Calculated properties

| compound | symmetry | case | functional | result | experimental value |
|---|---|---|---|---|---|
| Au3Cu5Sn8 | No. 10 | In_Sn (site 3 of 4), 1-in-16 replacement | DFT-r2SCAN | substitution energy E_sub -0.26 eV | - |
| CsCl-type ScAg(110) slab | - | 9.7 Å thick film | DFT-PBE | density of states N(E) averaged over approximately EF ± 0.2 eV 1.097 states/eV per atom | - |
| Bi3Te2Se | No. 156 | V_Bi^× (site 2 of 6), 36-atom simulation cell | PBE+D3(BJ) | average outward displacement of the defect's nearest neighbors -0.091 Å; maximum displacement of a host atom from its unrelaxed position 0.262 Å | - |
| AlB2-type tantalum diboride(11-20) slab | No. 191 | 9.3 Å thick film | DFT-PBEsol | specific surface energy 2.65 J/m2 | - |
| Ti4CN3 | C2/m | - | SevenNet-0 (machine-learned potential) | cell volume per atom 9.7 Å^3/atom | - |
| ordered Sc0.75Al0.25N(010) slab | No. 12 | 7.7 Å thick film | BLYP | ionization potential (IP) 2.89 eV | - |
| Cs2ScInF6(110) slab | No. 225 | 6.7 Å thick film | PET-MAD-S 1.6 (machine-learned potential) | specific surface energy 0.13 J/m2 | - |
| KNi2Se2(101) slab | No. 139 | 7.4 Å thick film | PET-OMat-S (machine-learned potential) | specific surface energy 0.30 J/m2 | - |
| orthorhombic tritantalum pentanitride(001) slab | - | 15.4 Å thick film | RPBE | ionization potential (IP) 4.30 eV | Ta3N5 (orthorhombic, Cmcm): ionisation energy 6.2 eV (nanostructure, UPS) |
| Ga2BSbP2 | No. 1 | - | PET-MAD-S 1.6 (machine-learned potential) | cell volume per atom 19.1 Å^3/atom | - |
| SnSi5 | No. 156 | - | GLLB-SC | mh* (harmonic average over directions) 0.207 mₑ | - |
| β-BiI | C2/m | Te substituting for I (site 1 of 2), 12.5% Te | r²SCAN+D3(BJ) | calculated largest spacing between adjacent energy levels near the Fermi level 0.655 eV; calculated energy gap between occupied and unoccupied states 0.000 eV | undoped BiI (C2/m): band gap 0.09 eV (ARPES) |